When a nanosheet of ordered W$_{0.5}$Mo$_{0.5}$SSe (space group Pm) (1 layer thick) is calculated with PBE, the hole effective mass (harmonic mean over directions) is 0.484 m_0.

We ran PBE on ordered Sc$_{0.25}$Ga$_{0.5}$Al$_{0.25}$N (space group P2/m) and found that its hole effective mass (harmonic mean over directions) is 0.585 m_0.

We ran r2SCAN on LaLu$_{5}$Al$_{2}$O$_{12}$ (space group Cm) (remark: doubtful) and found that its hole effective mass (harmonic mean over directions) is 2.100 m_0.

We ran LDA on Bi$_{4}$SeS$_{3}$I$_{4}$ (space group Pm) and found that its hole effective mass (harmonic mean over directions) is 0.518 m_0, its G$_{H}$ is 11.90 GPa, its modulus of elasticity (Hill average) is 31.06 GPa, its largest normal-mode wavenumber at the simulation cell's Brillouin-zone center is 283.6 1/cm, its ν$_{H}$ is 0.305 and its polycrystalline longitudinal sound velocity is 2.444 km/s.

When Mo2Se3Te (space group Cm) is calculated with PBE+D3(BJ), the hole effective mass (harmonic mean over directions) is 1.058 m_0.

When a nanosheet of Hf$_{3}$SSe$_{5}$ (space group R3) (1 layer thick) is calculated with LDA, the hole effective mass (harmonic mean over directions) is 0.178 m_0.

When ordered Hf$_{0.5}$Zr$_{0.5}$O$_{2}$ (space group P2$_{1}$) is calculated with PBE (remark: doubtful), the hole effective mass (harmonic mean over directions) is 2.362 m_0.

We ran PBEsol on ScGa$_{2}$PO$_{7}$ (space group Cm) (remark: doubtful) and found that its hole effective mass (harmonic mean over directions) is 4.746 m_0.

We ran PBEsol on Sc$_{5}$AlN$_{6}$ (space group P31m) and found that its hole effective mass (harmonic mean over directions) is 0.359 m_0.

We ran mBJ on NaLaZr$_{2}$O$_{6}$ (space group Imm2) (remark: doubtful) and found that its hole effective mass (harmonic mean over directions) is 2.304 m_0.

We ran LDA on MgSnGe$_{2}$O$_{4}$ (space group Amm2) and found that its hole effective mass (harmonic mean over directions) is 1.105 m_0.

We ran PBEsol on SnGe2Si21 (space group Cm) (remark: doubtful: the gap is so narrow that the bands may be inverted) and found that its hole effective mass (harmonic mean over directions) is 0.241 m_0.

We ran PBE on HfZr2GeO8 (space group Pmmm) and found that its hole effective mass (harmonic mean over directions) is 2.040 m_0.

We ran GLLB-SC on SnPS$_{3}$ (space group R$\bar{3}$) (remark: doubtful: differences from other cells or methods may come from unequal k-meshes, smearings or other settings) and found that its hole effective mass (harmonic mean over directions) is 0.755 m_0.

When ordered Cd$_{0.5}$Hg$_{0.25}$Zn$_{0.25}$Te (space group C2) is calculated with PBE (remark: doubtful: the gap is so narrow that the bands may be inverted), the hole effective mass (harmonic mean over directions) is 0.075 m_0.

Experiment gives YTaO4 (P2/c) a Young's modulus of 182 GPa (film, nanoindentation). When YTaO$_{4}$ (space group P2$_{1}$) is calculated with PBEsol, the hole effective mass (harmonic mean over directions) is 1.849 m_0, the G$_{H}$ is 87.04 GPa, the modulus of elasticity (Hill average) is 222.3 GPa and the largest normal-mode wavenumber at the simulation cell's Brillouin-zone center is 782.3 1/cm.

When Cd6SeSTe4 (space group P3, #143) is calculated with LDA, the hole effective mass (harmonic mean over directions) is 0.137 m_0 and the mixing enthalpy with respect to P31m Cd$_{3}$SeTe$_{2}$ and P31m Cd$_{3}$STe$_{2}$ is -0.644 meV atom⁻¹.

We ran LDA on parascandolaite (KMgF$_{3}$) (remark: doubtful) and found that its hole effective mass (harmonic mean over directions) is 2.317 m_0.

When ordered AlAs$_{0.25}$P$_{0.75}$ (space group P$\bar{4}$3m) is calculated with PBEsol+D3(BJ), the hole effective mass (harmonic mean over directions) is 0.322 m_0, the G$_{H}$ is 44.11 GPa, the modulus of elasticity (Hill average) is 113.3 GPa, the largest normal-mode wavenumber at the simulation cell's Brillouin-zone center is 436.8 1/cm, the mixing enthalpy with respect to F$\bar{4}$3m AlP and F$\bar{4}$3m AlAs is 4.796 meV atom⁻¹ and the ν$_{H}$ is 0.284.

When ordered Sc$_{0.6}$Al$_{0.4}$N (space group Immm) is calculated with PBEsol, the hole effective mass (harmonic mean over directions) is 0.411 m_0, the G$_{H}$ is 161.4 GPa, the modulus of elasticity (Hill average) is 391.5 GPa, the largest normal-mode wavenumber at the simulation cell's Brillouin-zone center is 704.3 1/cm, the ν$_{H}$ is 0.213 and the polycrystalline longitudinal sound velocity is 10.19 km/s.

When Cs$_{2}$PbCdBr$_{3}$Cl$_{3}$ (space group Pmmm) is calculated with PBEsol, the hole effective mass (harmonic mean over directions) is 0.224 m_0.

When ordered YScIn$_{0.5}$Ga$_{0.5}$N$_{3}$ (space group C2) is calculated with LDA, the hole effective mass (harmonic mean over directions) is 0.925 m_0.

We ran PBEsol on BaSrSnTiO$_{6}$ (space group Pmmm) and found that its hole effective mass (harmonic mean over directions) is 1.070 m_0, its G$_{H}$ is 101.0 GPa, its modulus of elasticity (Hill average) is 252.0 GPa and its largest normal-mode wavenumber at the simulation cell's Brillouin-zone center is 754.8 1/cm.

When Cd6S3TeSe2 (space group P31m) is calculated with PBE, the hole effective mass (harmonic mean over directions) is 0.213 m_0, the G$_{H}$ is 15.30 GPa, the modulus of elasticity (Hill average) is 41.32 GPa, the largest normal-mode wavenumber at the simulation cell's Brillouin-zone center is 246.4 1/cm, the mixing enthalpy with respect to P3m1 Cd$_{2}$SSe and P3m1 Cd$_{2}$STe is -0.489 meV atom⁻¹ and the ν$_{H}$ is 0.350.